Computed values

formula	symmetry	case	functional	computed band gap Eg [eV]	experimental value
PtS2	-	sheet	HSE06@PBE	2.6	-
Al1 Cu3 In5	P3m1	lattice parameters set to Pt3In5Al values	GGA-PBE	0.0	-
Ga2Te3	Cc	-	HSE06@PBE	1.2	Ga2Te3 (sphalerite type, F-43m): band gap 1.1 eV
cubic HfO2	-	-	GW (G₀W₀@LDA)	5.5	HfO2 (phase not stated): band gap 5.8 eV (approximate value)
LuGaO3	P63/mmc	-	PBE0@PBE	4.8	-
CrF2	P21/c	-	DFT-LDA	0.3	-
Mo1 S1 Se3 W1	P3m1	ε_biax = -2% in the (0001) plane	PBE0@PBE	1.9	-
w-AlN	-	+1% [1-100] uniaxial strain, lateral dimensions fixed	GW (G₀W₀@PBE)	5.5	unstrained AlN (wurtzite, P63mc): band gap 6.2 eV (300 K, direct)
Cd4 Se3 Sn2 Te3	P3m1	-	HSE06@PBE	1.0	-
Cs1 Ge1 I3	Pm-3m	lattice parameters set to CsSnI3 values	GGA-PBE	0.9	unstrained Cs1 Ge1 I3 (phase not stated): band gap 1.63 eV (direct)
Li4PCl	R-3m	+2% biaxial strain in the (0001) plane	GGA-PBE	0.8	-
Ga1 Te2 Tl1	I4/mcm	-	DFT-LDA	0.0	band gap 0.84 eV (thermal gap from electrical transport)
ZrHf2Nb2N5	Imm2	on the lattice of ZrRu2Nb2N5	r²SCAN+SOC	0.0	-
La2TiVO6	Fm-3m	-	PBEsol+U	0.0	-
Ag2 Ga1 In1 S4	I-4	-	r2SCAN meta-GGA	1.2	-
Bi3 Ge1 Sb1 Te7	P3m1	ε_biax = -3% in the (0001) plane	DFT-LDA	0.2	-